Computed values

Crystal, Symmetry, System, experiment, Method, Remark, Calculated Eg^dir [eV]
monoclinic ZnB₂O₄, "C2/c, #15", -, -, HSE, -, 6.793
tetragonal ordered PbS₀.₅Se₀.₂₅Te₀.₂₅, "P4mm, #99", uniaxially strained by +3% along [100], -, HISS+SOC, doubtful: the gap is so narrow that the bands may be crossed or inverted, 0.521
tetragonal Hg₂GeTe₄, "I4̄, #82", -, "band gap = 0.4 eV (polycrystal, Goldsmid-Sharp estimate from the measured Seebeck maximum)", HSE, -, 0.842
monoclinic AuInSe₂, "C2, #5", -, -, HSE, -, 1.680
wurtzite BeO, P63mc, -1% biaxial strain in the (10-10) plane, unstrained BeO (P63mc): band gap = 10.6 eV, DD-RSH-CAM, -, 12.10
rhombohedral MgAl₂B₂O₇, "R32, #155", -, -, r²SCAN, -, 5.401
rhombohedral YAlO₃, "R3̄c, #167", (0001) plane strained biaxially by -1.2%, -, B3PW91, -, 7.216
NaF3, R-3m, -, -, rSCAN, -, 2.875
orthorhombic BaZn₂O₃, "Immm, #71", -, -, HSE, -, 3.677
tetragonal CsBe₄P₂As, "P4/mmm, #123", -, -, HSE, -, 1.570
hexagonal MoS₃, "P6₃, #173", -, -, HSE, -, 1.133
GaAs, P42/mnm, +3.6% biaxial strain in the (001) plane, "unstrained GaAs (sphalerite, F-43m): band gap = 1.42 eV (298 K)", evGW0@r2SCAN, -, 0.968
vacancy-ordered double perovskite Cs₂ZrI₆, -, -, -, MS0, -, 2.268
monoclinic ordered Sr₀.₇₅Ca₀.₂₅Se₂, "P2, #3", -, -, LAK, -, 1.216
rhombohedral ordered LiMg₀.₅Zn₀.₅H₃, "R3, #146", under 3 GPa pressure, -, r2SCANh, -, 4.088
monoclinic Na₂YBiO₄, "P2/m, #10", under 7.5 GPa pressure, -, LDA, -, 2.466
tetragonal BiPO₄, "I4₁/a, #88", -, -, HSE, -, 5.082
rhombohedral Be₃Zn₂SeTe₄, "R3m, #160", uniaxially strained by -0.75% along [112̄0], -, GGA-PBEsol, -, 1.153
CdSO4, Cmcm, on the lattice of CaSO4, -, LDA, -, 3.214
monoclinic LaAlTe₂, "Pm, #6", uniaxially strained by -1.2% along [001], -, evGW@r2SCAN, -, 0.972
cubic Ba₂TlTaO₆, "Fm3̄m, #225", -, -, DD-r2SCANH, -, 4.865
rock-salt ZnO, -, -, ZnO (P63mc): band gap = 3.2 eV (300 K), QSGW, -, 4.870
monoclinic AlNbO₄, "P2/c, #13", (100) plane strained biaxially by -2%, -, r2SCAN+rVV10, -, 3.761
15R-ZnS, R3m, +3.6% uniaxial strain along [11-20], "unstrained ZnS (cubic, F-43m): band gap = 3.68 eV (298 K)", evGW0@r2SCAN, -, 3.648